{"formula": "Mg4Rh7P6", "sg": "Im-3m", "xc": "r2SCAN", "cell length a [angstrom]": 7.850, "measured": "a = 7.841 Å (X-ray diffraction)"}
{"formula": "wurtzite Al0.67Sc0.33N with Ti on 12.5% of the cation sites and compensating vacancies on 4.17% of the cation sites", "case": "stress-free, one quasi-random Al24Sc16Ti6N48 cell", "xc": "HSE06", "remark": "not checked against measurements", "cell length a [angstrom]": 3.345, "lattice constant c [angstrom]": 4.782}
{"formula": "wurtzite-structure GaN with 16.7% of its cation sites occupied by La", "case": "(0001) film, -2% epitaxial strain, one Ga40La8N48 SQS supercell", "xc": "r2SCAN", "remark": "not checked against measurements", "cell length a [angstrom]": 3.255, "lattice constant c [angstrom]": 5.421}
{"formula": "Mg-doped polar orthorhombic HfO2 (Pca2₁) with Mg on 3.12% of cation sites and charge-compensating vacancies on 1.56% of O sites", "case": "(001) film, -3% epitaxial strain, one Hf31MgO63 SQS supercell", "xc": "r2SCAN", "remark": "not checked against measurements", "cell length a [angstrom]": 5.082, "unit-cell dimension along the b axis [angstrom]": 4.877, "lattice constant c [angstrom]": 5.170}
{"formula": "h-BN-like GaN with 8.33% Gd substitution on the cation sublattice, layers constrained to be planar", "case": "epitaxial constraint: wurtzite-phase (0001), biaxial strain +1%, single quasirandom configuration, Ga44Gd4N48", "xc": "r2SCAN+rVV10", "remark": "not checked against measurements", "cell length a [angstrom]": 3.267, "lattice constant c [angstrom]": 5.014}
{"formula": "non-centrosymmetric orthorhombic ZrO2 (Pca2_1) with a cation-site Y fraction of 12.5%, a compensating O-site vacancy fraction of 3.12% and dopant clustering on adjacent sites", "case": "unstrained Zr28Y4O62 supercell", "xc": "r2SCAN+rVV10", "remark": "the polar phase is strongly distorted", "cell length a [angstrom]": 5.258, "unit-cell dimension along the b axis [angstrom]": 5.108, "lattice constant c [angstrom]": 5.139}
{"formula": "zincblende AlN with 33.3% In cation substitution", "case": "zero pressure, one Al32In16N48 SQS", "xc": "r2SCAN", "remark": "not checked against measurements", "cell length a [angstrom]": 4.572}
{"formula": "zincblende AlN with 27.1% Sc cation substitution", "case": "zero pressure, one Al35Sc13N48 SQS", "xc": "r2SCAN", "cell length a [angstrom]": 4.506}
{"formula": "wurtzite AlN alloyed with Zn and Ge at 16.7% and 16.7% of the cation sites, respectively", "case": "zero pressure, one Al32Zn8Ge8N48 SQS", "xc": "r2SCAN+rVV10", "remark": "not checked against measurements", "cell length a [angstrom]": 3.129, "lattice constant c [angstrom]": 5.058}
{"formula": "zinc blende AlN with Ca on 16.7% of the cation sites and Ta on 8.33% of the cation sites", "case": "stress-free, one quasi-random Al36Ca8Ta4N48 cell", "xc": "r2SCAN+rVV10", "remark": "not checked against measurements", "cell length a [angstrom]": 4.538}
{"formula": "o-HfO2:Si (Pca2₁, 12.5% of cations) with the dopants filling successive neighbouring cation planes stacked along [100]", "case": "unstrained Hf28Si4O64 supercell", "xc": "r2SCAN", "remark": "not checked against measurements", "cell length a [angstrom]": 5.194, "unit-cell dimension along the b axis [angstrom]": 4.983, "lattice constant c [angstrom]": 5.036}
{"formula": "wurtzite GaN with Zn on 8.33% of the cation sites and Nb on 4.17% of the cation sites", "case": "stress-free, one quasi-random Ga42Zn4Nb2N48 cell", "xc": "PBEsol", "remark": "not checked against measurements", "cell length a [angstrom]": 3.199, "lattice constant c [angstrom]": 5.201}